DFT results

formula & space group & case & theory & remark & result & experiment \\
\hline
Ba2TlAlO5 & Imma & - & PBEsol & - & heat of formation -2.32 eV atom⁻¹ & - \\
K2Cs2SSe & P4mm & - & HSE06 & - & calculated lowest direct band-gap energy E_dir 2.646 eV; median optical excitation energy 6.407 eV & - \\
cubic perovskite SrFeO3 & - & +1.5% uniaxial strain parallel to [001] & HSE06 & without LO-TO splitting & highest optical phonon frequency at Γ 536 1/cm & unstrained SrFeO3 (cubic perovskite, Pm-3m): highest zone-centre phonon = 559 cm⁻¹ (300 K, far-infrared ellipsometry) \\
Ti3V3Al2C4 & P-3m1 & - & PBEsol & - & heat of formation -0.71 eV atom⁻¹ & - \\
Li2ZrF6 & P-31m & - & SevenNet-0+D3(BJ) (machine-learned potential) & - & heat of formation -3.39 eV atom⁻¹ & - \\
SrZnOTe & P6_3mc & - & PBEsol & without LO-TO splitting & highest optical phonon frequency at Γ 570 1/cm & - \\
zinc blende AlAs & F-43m & pressure: 1.5 GPa & SCAN & - & calculated Eg 1.72 eV & AlAs (F-43m) at ambient pressure: band gap = 2.16 eV \\
NaSbSe2 & R-3m & +0.75% biaxial strain in the (11-20) plane & PBEsol & - & V/N 25.6 A^3/atom & - \\
Ta2ZrWC3 & R3m & fixed Ta2NbWC3 cell & PBEsol & - & calculated Eg 0.00 eV & - \\
B19 TiPt & Pmma & - & rev-vdW-DF2 & - & density of states within about 0.2 eV of the Fermi energy 0.985 states/eV per atom; average electron speed at the Fermi level 3.404 10⁵ m/s & - \\
Y2Ni2Ga & Immm & -1.5% (001) biaxial strain & PET-OMat-S (machine-learned potential) & without LO-TO splitting & highest optical phonon frequency at Γ 224 1/cm & - \\
TaNb3C2As2 & P3m1 & - & PBEsol & - & stiffness matrix element C33 364.7 GPa; stiffness matrix element C44 185.2 GPa; Voigt-Reuss-Hill Poisson ratio ν_VRH 0.255; speed of sound (longitudinal, polycrystalline) 6.545 km s⁻¹; polycrystalline shear wave velocity 3.754 km s⁻¹; Debye temperature ΘD from the average sound velocity 515.0 K & - \\
Pd2Ag3 & C2/m & - & PBEsol & - & min. optical phonon freq. at Γ (imag. as negative) 121.6 1/cm & - \\
ScTaP2 & I41/amd & - & HSE06 & - & density of states within about 0.2 eV of the Fermi energy 0.382 states/eV per atom & - \\
Ti2Pt2SnSi & R3m & - & r2SCAN & - & me* 0.65 m0 & - \\
Ta2V3N5 & P-6m2 & - & PET-OMat-S (machine-learned potential) & - & G_VRH 230.8 GPa; modulus of elasticity (Hill average) 562.2 GPa; stiffness matrix element C11 637.0 GPa; stiffness matrix element C12 164.4 GPa; stiffness matrix element C13 150.4 GPa; stiffness matrix element C33 801.9 GPa & - \\